DFT results

Compound  Space group  Case  measured  Method  Remark  Result
paraelectric LiNbO3  R-3c  -  LiNbO3 (R3c): optical gap = 3.78 eV  HSE06@PBE  -  calculated band gap 4.55 eV
NaVSe2  R-3m  -  -  HSE  -  net magnetic moment 0.50 μB/atom
GeSiO4  P63  +3% uniaxial strain along [0001], other dimensions held  -  GGA-PBEsol  -  calculated band gap 4.14 eV
LaFeO3 (lanthanum iron oxide)  No. 221  fixed SrFeO3 cell  -  GGA-PBEsol  -  calculated band gap 0.00 eV
SnGeSeTe  -  freestanding sheet, ΔL/L0 = +1.6% along the in-plane direction orthogonal to a shortest lattice vector, other dimensions clamped  -  LDA  doubtful  electron affinity 3.57 eV
Sr2TiTaO6 (strontium titanium tantalum oxide)  No. 123  under uniaxial strain of +1.5% in the [100] direction  -  GGA-PBE  -  volume 13.0 Å³/atom
LiAu intermetallic  No. 166  -  -  PBE+D3  -  density of states within about 0.2 eV of the Fermi level 0.301 states/eV per atom; mean Fermi velocity 9.847 10⁵ m/s
ZrTiCu2 intermetallic  No. 99  -  -  LDA  doubtful: it includes the strain energy of another functional's geometry  formation energy -0.06 eV/atom
Mo2S3Se  No. 11  -  -  PET-OMat-S+D3(BJ) (machine-learned potential)  -  volume 18.1 Å³/atom
SnSiO4  No. 31  under biaxial strain of +1% in the (001) plane, other dimensions fixed  -  GGA-PBE  -  hole mass (harmonic mean over directions) 1.716 m_e; energy relative to the unstrained cell 3.033 meV/atom; mean in-plane stress, positive in tension 4.996 GPa
GeSi6C7  I-4m2  -  -  PET-OMat-S (machine-learned potential)  -  lowest optical phonon at the zone centre (negative if imaginary) 145.6 cm⁻¹
Nb2Se5 (niobium selenide)  No. 10  -  -  GGA-PBE  -  formation energy -0.41 eV/atom
WSTe  No. 160  -  -  PBE+D3(BJ)  -  shear modulus (Hill average) 42.67 GPa; Young's modulus (Hill average) 103.7 GPa; elastic constant C11 195.1 GPa; elastic constant C12 36.27 GPa; elastic constant C13 20.50 GPa
alpha-Sn  No. 227  -  volume = 34.19 Å³/atom (diffraction)  LDA  -  volume 33.0 Å³/atom
Hf3Nb4C3N4  No. 8  +1% [010] uniaxial strain, lateral dimensions fixed  -  r²SCAN  -  density of states within about 0.4 eV of the Fermi level 0.316 states/eV per atom; energy relative to the unstrained cell 1.730 meV/atom; uniaxial stress, positive in tension 5.065 GPa
LaYO3 (lanthanum yttrium oxide)  No. 156  under uniaxial strain of +1% in the [11-20] direction  LaYO3 (Pnma): static permittivity = 29 (film, La2O3 and Y2O3 combined 1:1)  GGA-PBEsol  -  static dielectric constant 21.8